According to DFT (PBEsol), Al4 Cd1 Mg1 O8 (F$\bar{4}$3m) has a hole conductivity effective mass (directional harmonic mean) of 1.068 m_0. According to MACE-MPA-0 (machine-learned potential), Ge1 Mo1 Si1 (Cmcm) has a heat of formation of -0.30 eV per atom. At the PET-OMAD-S+D3(BJ) (machine-learned potential) level, a 2D sheet of S1 Te1 W1 (R3m) (N = 2 layers) shows a cleavage energy E$_{cl}$ of 1.15 J/m². At the DFT (PBE) level, H2 Mg1 O5 W1 (P$\bar{1}$) (remark: doubtful) shows a hole conductivity effective mass (directional harmonic mean) of 7.157 m_0. According to HSE06 hybrid DFT, O4 Sc1 Ta1 (C2/c) has a calculated bandgap of 5.39 eV. According to DFT-LDA, the (0001) facet of In1 O3 Sc1 (R$\bar{3}$) (film thickness 19.1 Å) (remark: doubtful: it includes the strain energy of another functional's geometry) has a surface formation energy of 1.35 J/m². According to r²SCAN+rVV10, a 2D sheet of Br2 Pb1 (P3m1) (N = 2 layers) has a calculated bandgap of 2.99 eV. Experimentally, bulk Br2 Pb1 (Pnma) has an optical gap of 3.93 eV (8 K, two-photon excitation spectroscopy). At the DFT (PBEsol) level, a neutral Pt-site vacancy in B20 AlPt (32-site supercell) (remark: doubtful) shows an electronic DOS in a window of about ±0.4 eV centered on the Fermi energy of 0.199 states/eV per atom. At the DFT (PBEsol) level, Ru2GaAl (P4/mmm) shows a C13 of 170.0 GPa, a C33 of 336.4 GPa, a C44 of 135.3 GPa, a Hill-averaged Poisson ratio of 0.288, a polycrystalline longitudinal elastic wave velocity v$_l$ of 6.329 km s⁻¹ and a shear sound speed (polycrystalline) of 3.456 km s⁻¹. According to DFT (PBEsol), the (001) facet of argutite (GeO$_2$) (film thickness 8.7 Å) has a calculated bandgap of 0.41 eV. Measurements on bulk GeO2 (rutile, P42/mnm) find an optical gap of 5.35 eV (direct-allowed transition). At the DFT (PBEsol) level, a neutral Ga vacancy in InGaPSb (R3m) (under -0.75% of biaxial strain in the (0001) plane (on the ordered crystal's own axes), 28-atom cell, from the pure elements) shows an energy of formation of 2.10 eV. At the DFT (PBEsol) level, HfZrCO (R3m) shows a lowest ω$_{opt}$(Γ) (< 0 if imaginary) of 160.1 cm^-1. According to PET-OMat-S (machine-learned potential), Br3 Cs2 I3 Mg2 (P$\bar{6}$m2) has a C44 of 0.42 GPa and a Hill-averaged Poisson ratio of 0.367. According to HSE06@PBE, ordered Ge$_{0.5}$Si$_{0.5}$C (R3m) has a calculated largest energy gap near the Fermi level of 2.284 eV and a calculated highest occupied to lowest unoccupied eigenvalue gap of 2.284 eV. According to DFT (PBEsol), the (100) surface of Sr2Pt2Cd (Immm) (6.8 Å film) (remark: doubtful) has an electronic DOS in a window of about ±0.2 eV centered on the Fermi energy of 0.346 states/eV per atom. At the DFT (PBE) level, Cd1 Ga4 O8 Zn1 (C2/m) shows an average volume per atom of 11.3 Å³/atom. According to DFT (PBEsol), Fe2 Ni1 Ru1 (P4/mmm) has a heat of formation of 0.16 eV per atom. According to DFT (PBE), the (100) facet of MnP-type CrP (film thickness 5.3 Å) (remark: doubtful) has an electronic DOS in a window of about ±0.2 eV centered on the Fermi energy of 1.089 states/eV per atom. According to DFT (PBE), a neutral Ga-on-P antisite in InGaP2 (R-3m) (28-atom cell) has an electronic DOS in a window of about ±0.4 eV centered on the Fermi energy of 0.318 states/eV per atom. According to HSE06@PBE, a 2D sheet of ordered W$_{0.5}$Mo$_{0.5}$Se$_2$ (Pmma) (N = 2 layers) has an ionisation energy of 5.18 eV. At the r²SCAN+SOC level, the (0001) surface of hcp Ru (P63/mmc) (8.5 Å film) shows an electronic DOS in a window of about ±0.2 eV centered on the Fermi energy of 1.149 states/eV per atom. According to DFT-LDA, the (001) facet of pyrite-type PdAs$_2$ (film thickness 6.0 Å) has an ionisation energy of 5.13 eV. At the RPBE+D3 level, Bi1 Sb3 Te6 (Pm) shows a calculated bandgap of 0.00 eV. Experimentally, Bi1 Sb3 Te6 (alloy, R-3m) has a band gap of 0.17 eV (FTIR absorption edge). At the DFT (PBEsol) level, the (001) facet of rock-salt YSb (Fm$\bar{3}$m) (film thickness 12.2 Å) shows an avg. NN distance r$_{NN}$ of 3.021 Å, a film thickness measured between the outermost atomic centers of 9.436 Å and a minimum distance between any two atoms of 2.979 Å. According to PBEsol+D3(BJ), a 2D sheet of Sb2 Te3 (Pnma) (N = 2 layers) has an E$_{vac}$ − E$_{CBM}$ of 4.17 eV. According to DFT-LDA, Nb1 O8 Ta1 Ti1 V1 (Cm) has a heat of formation of -2.98 eV per atom. According to PET-OMAD-S (machine-learned potential), Al3 As1 Ga2 Sb4 (Imm2) has an arithmetic mean of the Voigt and Reuss shear moduli of 28.76 GPa, a modulus of elasticity (Hill average) of 72.97 GPa, a Hill-averaged Poisson ratio of 0.269, an empirically estimated Vickers hardness of 4.343 GPa, a polycrystalline longitudinal elastic wave velocity v$_l$ of 4.397 km s⁻¹ and a shear sound speed (polycrystalline) of 2.473 km s⁻¹. At the DFT (PBE) level, the (0001) facet of Os (P6$_3$/mmc) (film thickness 13.0 Å) shows a calculated bandgap of 0.00 eV. When bulk Os (P63/mmc) is measured, the band gap is 0 eV (a metal, no gap). At the DFT (PBEsol) level, a (110) surface slab of Al2 Cu1 (t ≈ 12 Å, outermost Al atoms replaced with In) shows an avg. NN distance r$_{NN}$ of 2.483 Å, a separation of the outermost nuclei along the surface normal of 10.77 Å and a substituent–host nearest-neighbor distance in the film of 2.545 Å. According to DFT (PBE), Al5 Co2 (C2/m) (remark: doubtful: it includes the strain energy of another functional's geometry) has a heat of formation of -0.30 eV per atom. Experimentally, Al5 Co2 (P63/mmc) has a formation enthalpy of -70 kcal/mol (298 K). At the vdW-DF-C09 level, a sheet of BaZrTe6 (Amm2) (2 layers) shows an electronic DOS in a window of about ±0.2 eV centered on the Fermi energy of 0.377 states/eV per atom. According to HSE06 hybrid DFT, a sheet of AlN has an ionisation energy of 6.13 eV.